{"formula": "Sn2Sb2Se5", "sg": "Cm", "xc": "PET-MAD-S 1.6 (machine-learned potential)", "formation energy per atom [eV per atom]": -0.31, "experiment": "Sn2Sb2Se5 (phase not stated): formation enthalpy -338.6 kJ/mol, or -0.3899 eV/atom (298 K, EMF)"}
{"formula": "Li4Mg3Bi", "sg": "#229", "xc": "DFT (r2SCAN)", "formation energy per atom [eV per atom]": -0.21}
{"formula": "tetragonal strontium hafnate", "xc": "DFT-PBEsol", "formation energy per atom [eV per atom]": -3.46, "experiment": "SrHfO3 (Pnma): formation enthalpy -1784 kJ/mol (298 K, Kubaschewski's thermochemical tables)"}
{"formula": "ordered Sn0.25Si0.25Ge0.5", "sg": "#156", "xc": "PET-MAD-S 1.6 (machine-learned potential)", "formation energy per atom [eV per atom]": 0.10}
{"formula": "HfSn3Se3S5", "sg": "Cm", "xc": "DFT (LDA)", "remark": "doubtful: it includes the strain energy of another functional's geometry", "formation energy per atom [eV per atom]": -0.69}
{"formula": "In2B3AlAs6", "sg": "#8", "xc": "PET-MAD-S 1.6 (machine-learned potential)", "formation energy per atom [eV per atom]": -0.02}
{"formula": "IrPtGe2", "sg": "#26", "xc": "PET-MAD-S 1.6 (machine-learned potential)", "formation energy per atom [eV per atom]": -0.42}
{"formula": "B20 cobalt monogermanide", "sg": "#198", "xc": "DFT (r2SCAN)", "formation energy per atom [eV per atom]": -0.04}